DFT results

[r2SCAN+rVV10] SrSnS2 (space group P31): E_form = -1.45 eV atom⁻¹
[r2SCAN+rVV10] AgAlCd2Te4 (space group I-42m, #121): magnetic moment per atom = 0.00 Bohr magnetons per atom
[r2SCAN] CrVO4-type GaO4P: CBM effective mass = 0.40 mₑ
[r2SCAN] Ca3NiPd (space group C2/m, #12): E_form = -0.33 eV atom⁻¹
[r2SCAN] CuLiS2Zn (space group P3m1, #156) (remark: without LO-TO splitting): maximum zone-center phonon frequency (no LO-TO splitting) = 310 cm⁻¹
[PBEsol] AlHg2Mg2 (space group P3, #143), wavelength: 350, thickness: 10: smallest principal plasma frequency ħω_p = 5.94 eV, plasma frequency anisotropy ωp,mid/ωp,max along the principal axes = 0.91, spectral width of the hyperbolic region = 0.00 eV
[r2SCAN+rVV10] Be2HgTe4Zn (space group I-4, #82): static εr = 11.5
[DD-r2SCANH with spin-orbit coupling] InLiS2 (space group Pmc21, #26): DD-r²SCANH Eg(min. direct) − Eg(fundamental) = 0.00 eV
[r2SCAN] α-SeSn: electron DOS mass = 0.45 mₑ, effective electron mass mn* in the direction of lowest mass = 0.16 mₑ, m*e along the heaviest axis = 0.22 mₑ, vertical energy gap from the conduction band edge to the next band up = 0.77 eV, density of states effective mass of holes mdh = 0.57 mₑ, smallest principal effective mass of holes = 0.19 mₑ; vs lab value: hole mass 0.15 m_e (orthorhombic, distorted NaCl)
[HSE06] CdRbSb (space group P213, #198): calculated min. direct gap = 1.41 eV
[PBEsol, for the best-conducting or the mean polarisation] KLi4Sb4 (space group Immm, #71), wavelength: 633, thickness: 10: lowest plasmon energy (best-conducting or mean polarization) = 12.56 eV
[r2SCAN] CrPSi (space group C2/m, #12): E_form = -0.21 eV atom⁻¹
[rev-vdW-DF2] TlPbI3 (space group Cmcm): magnetic moment per atom = 0.00 Bohr magnetons per atom
[derived from HSE06 and from r2SCAN's bands with HSE06's correction to the gap (with spin-orbit coupling)] cinnabar-type HgTe, temperature: 300, carriers: electrons, doping: 19: calculated energy gap including spin-orbit interaction = 0.91 eV; vs lab value: HgTe (F-43m): band gap 0 eV (a semimetal, at an unstated temperature)
[r2SCAN] Bi4O13Re2 (space group Pc, #7): ion-clamped dielectric constant = 4.16
[r2SCAN] AlCuS4Zn2 (space group Pmn21, #31), temperature: 300: r2SCAN BTE 4ph share of heat-carrying phonon scattering at T = 300 K = 13 %, phonon mean free path at 50% cumulative lattice thermal conductivity at 300 K (BTE, r2SCAN) = 278.7 nm